Computed values

formula & space group & functional & remark & result & measured \\
\hline
Cs3Cu2I5 & Pnma & BLYP & it relaxed far from the starting structure & unit cell dimension a 10.965 Å; cell parameter along the b axis 12.085 Å; lattice parameter c 15.698 Å & a = 10.174, b = 11.653, c = 14.362 Å (diffraction, on the paper's own axes) \\
hercynite (FeAl2O4) & - & r2SCAN & - & unit cell dimension a 8.135 Å & a = 8.135 Å (hercynite (spinel)) \\
AuSe & C2/m & optB88-vdW & - & unit cell dimension a 8.252 Å; cell parameter along the b axis 3.761 Å; lattice parameter c 6.500 Å; unit cell parameter beta 106.80 ° & a = 8.363 Å (powder X-ray diffraction, on the paper's own axes) \\
orthorhombic ZnSb & Pbca & r²SCAN+D3 & - & unit cell dimension a 6.172 Å; cell parameter along the b axis 7.676 Å; lattice parameter c 8.075 Å & a = 6.218, b = 7.741, c = 8.115 Å (diffraction, on the paper's own axes) \\
tetragonal ZrAl3 & - & vdW-DF-cx & - & unit cell dimension a 3.998 Å; lattice parameter c 17.231 Å & a = 4.007, c = 17.286 Å (D0_23) \\
Ba2In2Se5 & Pbca & r2SCAN & - & unit cell dimension a 12.368 Å; cell parameter along the b axis 13.800 Å; lattice parameter c 13.324 Å & a = 12.225, b = 13.657, c = 13.182 Å (diffraction, on the paper's own axes) \\
HgIn2S4 & Fd-3m & BEEF-vdW & - & unit cell dimension a 11.119 Å & a = 10.83 Å (spinel) \\
MgFe2O4 & Imma & revTPSS & - & unit cell dimension a 5.915 Å; cell parameter along the b axis 5.941 Å; lattice parameter c 8.374 Å & - \\
ZnAs2 & P21/c & PBEsol & - & unit cell dimension a 9.210 Å; cell parameter along the b axis 7.664 Å; lattice parameter c 8.003 Å; unit cell parameter beta 102.57 ° & a = 9.287, b = 7.691, c = 8.01 Å (X-ray diffraction, on the paper's own axes) \\
A15 Nb3Ge & Pm-3n & vdW-DF3-opt2 & - & unit cell dimension a 5.129 Å & a = 5.166 Å (β-W) \\
green phase BaTm2CuO5 & - & RPBE & - & unit cell dimension a 12.217 Å; cell parameter along the b axis 5.694 Å; lattice parameter c 7.251 Å & a = 12.095, b = 5.6, c = 7.06 Å (diffraction, on the paper's own axes) \\
YGa2 & P6/mmm & HSEsol & - & unit cell dimension a 4.154 Å; lattice parameter c 4.086 Å & a = 4.197, c = 4.094 Å (polycrystal, powder X-ray diffraction) \\
Heusler Mn2VGa & - & PBE0 & - & unit cell dimension a 6.217 Å & a = 5.895 Å (polycrystal, 295 K, neutron diffraction) \\
Sn4As3 & R-3m & r²SCAN0 & - & unit cell dimension a 4.078 Å; lattice parameter c 36.995 Å & a = 4.087, c = 36.045 Å (X-ray diffraction) \\
scheelite SrWO4 & I41/a & PBE0 & - & unit cell dimension a 5.445 Å; lattice parameter c 11.965 Å & a = 5.408, c = 11.932 Å (scheelite) \\
Li2WO3(TeO3) & P21/c & BLYP & - & unit cell dimension a 5.497 Å; cell parameter along the b axis 13.625 Å; lattice parameter c 8.675 Å; unit cell parameter beta 124.66 ° & - \\
Rh & Fm-3m & HSE06 & - & unit cell dimension a 3.778 Å & a = 3.804 Å (cF4) \\
double perovskite Cs2TlAgBr6 & - & vdW-DF-cx & - & unit cell dimension a 11.057 Å & a = 11.08 Å \\
Mn5Si3-type Y5Si3 & - & HSE06+D3 & - & unit cell dimension a 8.327 Å; lattice parameter c 6.242 Å & a = 8.429, c = 6.352 Å (Mn5Si3 type) \\
GdB6 & Pm-3m & HSE06+D3 & - & unit cell dimension a 4.055 Å & a = 4.107 Å (cubic) \\
antiferroelectric KCN & - & vdW-DF-cx & - & unit cell dimension a 4.191 Å; cell parameter along the b axis 6.112 Å; lattice parameter c 5.320 Å & a = 4.187 Å (45 K, time-of-flight neutron powder diffraction, on the paper's own axes) \\
eulytine-type Bi4Ge3O12 & - & SCAN & - & unit cell dimension a 10.509 Å & a = 10.513 Å (X-ray diffraction) \\
YbFe2O4 & R-3m & LDA & - & unit cell dimension a 3.372 Å; lattice parameter c 24.286 Å & a = 3.45 Å \\
Eu3In2P4 & Pnnm & PBE & - & unit cell dimension a 6.569 Å; cell parameter along the b axis 15.977 Å; lattice parameter c 4.304 Å & a = 6.699, b = 16.097, c = 4.271 Å (90 K, diffraction, on the paper's own axes) \\